## delafossite copper indium oxide
LAK results
calculated least direct gap: 1.30 eV

## MoF5 (space group C2/m)
PBE0 results
remark: it relaxed far from the starting structure
calculated least direct gap: 3.38 eV

## B3 aluminum phosphide, single point on the r2SCAN geometry
HSE results
calculated least direct gap: 4.15 eV
lab value: smallest direct gap = 3.63 eV (zincblende, at zone centre, extrapolated to 0 K)

## zinc bromide (space group #142)
PBE+D3 results
calculated least direct gap: 3.13 eV

## Sr(NO3)2 (space group Pa-3)
HSEsol results
calculated least direct gap: 6.00 eV

## barium sulfate (space group #62)
r2SCAN+D3 results
calculated least direct gap: 7.16 eV

## rutile SnO2 (space group P42/mnm), on the r2SCAN structure
G0W0 from HSE06 results
calculated least direct gap: 3.82 eV
lab value: band gap = 3.6 eV (n-type)

## scheelite-type lead tungstate, single point on the r2SCAN geometry
DD-RSH-CAM with spin-orbit coupling results
calculated least direct gap: 5.19 eV
lab value: band gap = 3.9 eV (scheelite)

## potassium hydride (space group #225)
r2SCAN0 results
calculated least direct gap: 5.46 eV

## Ag₂PdO₂ (space group #71), single point on the r2SCAN geometry
CAM-B3LYP results
calculated least direct gap: 5.36 eV

## Bi₆Cu₃S₁₀I (space group #62), single point on the r2SCAN geometry
HSE results
calculated least direct gap: 1.37 eV

## monoclinic HfO2 (space group P21/c), on the r2SCAN structure
G0W0 from r2SCAN results
calculated least direct gap: 6.33 eV
lab value: smallest direct gap = 5.61 eV (monoclinic, powder, 300 K, diffuse reflectance)